At the GGA-PBEsol level, tetragonal YTiSi [No. 129] shows a D(E) averaged from about 0.2 eV below to about 0.2 eV above E_F of 1.077 states/eV per atom.

According to r²SCAN, cubic BaSrRhNiO₆ [No. 216] has a volume of 12.3 Å^3/atom.

At the GGA-PBEsol level, tetragonal Sr₂CaCu [No. 99] shows a min. optical phonon freq. at Γ (imag. as negative) of 53.03 cm-1, an e-ph resistivity at 300 K (I ∥ ab) of 28.13 μΩ-cm, a ρ_ph(300 K) along c of 20.66 μΩ-cm, an electron-phonon coupling strength λ of 0.242 and an electronic MFP λ_e (T = 300 K) of 8.984 nm.

At the PET-MAD-S 1.6 (machine-learned potential) level, rhombohedral In₅As₄Sb [No. 160] (+1.5% uniaxial strain along [11-20]) shows a volume of 29.8 Å^3/atom.

At the BEEF-vdW level, Zr3TiAg2Cu2 [I4mm] shows a calculated bandgap of 0.00 eV.

According to MVS, tetragonal Co₂Pt₈ZnCd [No. 139] (at 5 GPa) has a net spin moment of 0.50 μB/atom.

When InGaZnO4 (R-3m) at ambient pressure is measured, the band gap is 3.27 eV (powder, optical gap). According to MS-B86bl, rhombohedral IGZO [No. 160] (at 5 GPa) has a calculated bandgap of 1.54 eV.

According to PET-OMat-S (machine-learned potential), trigonal ZrTiAs₂ [No. 164] (remark: without LO-TO splitting) has a maximum zone-center phonon frequency (no LO-TO splitting) of 255 cm-1.